Calculated properties

[r²SCAN] orthorhombic Pd₂Ni₃GeSi₃ (Amm2): lattice constant a = 3.579 Å, lattice parameter b = 10.80 Å, length of lattice vector c = 6.019 Å, mass per unit volume = 7.790 g/cm^3, avg. NN distance rNN = 2.382 Å, shortest Ge–neighbor distance in the first coordination shell = 2.559 Å
[GGA-PBEsol] trigonal RaMgAsH (P3m1): direction-averaged hole mass mh (harmonic mean) = 0.623 m_e, arithmetic mean of the Voigt and Reuss shear moduli = 26.44 GPa, Hill-averaged Young's modulus = 65.13 GPa, elastic stiffness c11 = 94.48 GPa, elastic stiffness c12 = 36.35 GPa
[r2SCANh] trigonal PbCd₂SSe₂ (P3m1): calculated lowest direct bandgap = 1.858 eV
[BEEF-vdW] triclinic Hf₃PtSe₈ (P-1), P-1 atomic arrangement (remark: doubtful: the gap is so narrow that the bands may be inverted): direction-averaged hole mass mh (harmonic mean) = 0.288 m_e
[HSE06+D3] monoclinic Sc₆S₂Se₂Te₅ (C2/m), under an applied pressure of 0.5 GPa: calculated electronic band gap = 1.2 eV
[r²SCAN] monoclinic Sr₂IrZn (P2₁/m): mass per unit volume = 6.461 g/cm^3, avg. NN distance rNN = 2.821 Å, lattice constant a = 6.162 Å, lattice parameter b = 4.333 Å, length of lattice vector c = 8.798 Å, lattice angle β of the conventional cell = 108.7 °
[PET-OMat-S (machine-learned potential)] triclinic Pd₈Ni₃Pt (P1), ε_[100] = -0.8%, uniaxial: V/N = 14 Å³ per atom
[r2SCAN+SOC] tetragonal Sr₂Pt₃LiSb₄ (P-4m2): density of states within about 0.2 eV of the Fermi energy = 0.365 states/eV per atom
[r²SCAN] Co3AgCu4In4 (P3m1) (remark: doubtful: it includes the strain energy of another functional's geometry): formation energy from the elements = 0.2 eV atom⁻¹
[GGA-PBEsol] hexagonal Sr₂AuCuP₂ (P-6m2): lowest zone-centre optic mode frequency (negative when imaginary) = 73.89 cm-1
[SevenNet-l3i5 (machine-learned potential)] orthorhombic NiAg₄ (Immm): arithmetic mean of the Voigt and Reuss shear moduli = 32.49 GPa, Hill-averaged Young's modulus = 89.02 GPa, isotropic Poisson ratio (VRH) = 0.370, longitudinal sound speed in the polycrystalline material = 4.030 km s⁻¹, S-wave velocity of the polycrystalline material = 1.830 km s⁻¹, Debye temperature from elastic wave velocities = 239.9 K
[HSE] tetragonal ordered Mg₀.₅Zn₀.₅PbS₂ (I-4), under an applied pressure of 1 GPa: calculated electronic band gap = 2.1 eV
[HSE] orthorhombic Co₃Fe₂Ni₂ (Imm2), under an applied pressure of 15 GPa: total magnetic moment per atom = 1.8 μB per atom
[SevenNet-0 (machine-learned potential)] Ba2Ni2Sn (C2/c): arithmetic mean of the Voigt and Reuss shear moduli = 16.34 GPa, Hill-averaged Young's modulus = 43.25 GPa, isotropic Poisson ratio (VRH) = 0.324, longitudinal sound speed in the polycrystalline material = 3.139 km s⁻¹, S-wave velocity of the polycrystalline material = 1.603 km s⁻¹, Debye temperature from elastic wave velocities = 178.9 K
[r²SCAN] orthorhombic HfZr₃NbN₅ (Imm2), +4.5% shear, axes [001] and [010]: density of states within about 0.2 eV of the Fermi energy = 0.354 states/eV per atom, energy relative to the unstrained structure = 8.795 meV atom⁻¹, τ = 5.253 GPa
[r²SCAN] Ga6AlPSb6 (Imm2), -1% biaxial strain in the (001) plane: V/N = 27 Å³ per atom
[AM05] trigonal In₄NPBi₂ (P3m1): density of states within about 0.2 eV of the Fermi energy = 0.403 states/eV per atom
[LDA] β-As2Te3 (R-3m), +1.5% biaxial strain in the (0001) plane (remark: doubtful: the gap is so narrow that the bands may be crossed or inverted): calculated lowest direct bandgap = 0.038 eV; vs lab value: unstrained As2Te3 (C2/m): band gap 1.0 eV (298 K)
[GGA-PBEsol] BaS (P63/mmc), +6.75% shear strain between [0001] and [11-20]: energy relative to the unstrained structure = 11.83 meV atom⁻¹, τ = 1.771 GPa
[LDA] MgCrMn2B4 (Pmmm): density of states within about 0.2 eV of the Fermi energy = 0.459 states/eV per atom
[GGA-PBEsol] monoclinic CsVAs₂O₇ (C2), (010) in-plane biaxial strain of +4.5%: maximum site-projected spin moment = 1.382 μ_B, energy relative to the unstrained structure = 12.01 meV atom⁻¹, half-trace of the in-plane stress tensor (compression negative) = 2.320 GPa
[r2SCAN+rVV10] Mo2VTe6 (C2/m): total magnetic moment per atom = 0.2 μB per atom
[r²SCAN] orthorhombic MoCoGe (Pnma), at the lattice parameters of NbCoGe: avg. NN distance rNN = 2.425 Å, average nearest-neighbor distance at the 11-coordinate Mo site = 2.796 Å
[r²SCAN] orthorhombic Li₂Pt₂Ga (Immm): density of states within about 0.2 eV of the Fermi energy = 0.223 states/eV per atom
[r²SCAN] Mo4N3 (I4/mmm), on the lattice of Ti4N3: density of states within about 0.2 eV of the Fermi energy = 0.852 states/eV per atom
[LDA] body-centered tetragonal In: calculated electronic band gap = 0.0 eV; vs lab value: band gap 0 eV (a metal, no gap)
[GGA-PBEsol] K2H4FeS2O10 (P-1): formation energy from the elements = -1.5 eV atom⁻¹
[HSE] rhombohedral CsIF₆ (R-3m): 589 nm reflectivity = 4.620 %, real refractive index (589 nm) = 1.548, absorption index k at 589 nm = 0.000
[r2SCAN+D3(BJ)] Mo3SSe5 (Cm), -0.75% biaxial strain in the (001) plane: lattice constant a = 12.93 Å, lattice parameter b = 3.258 Å, length of lattice vector c = 9.946 Å, mass per unit volume = 6.666 g/cm^3, avg. NN distance rNN = 2.479 Å, shortest Mo–neighbor distance in the first coordination shell = 2.398 Å
[DD-r2SCANH] monoclinic SrGeSb₂O₈ (C2/m): calculated electronic band gap = 4.6 eV
[GW (G₀W₀@r2SCAN)] hexagonal BaPdS₃ (P6₃/mmc): calculated lowest direct bandgap = 1.364 eV
[HSE] cubic perovskite KCdF₃: calculated electronic band gap = 5.1 eV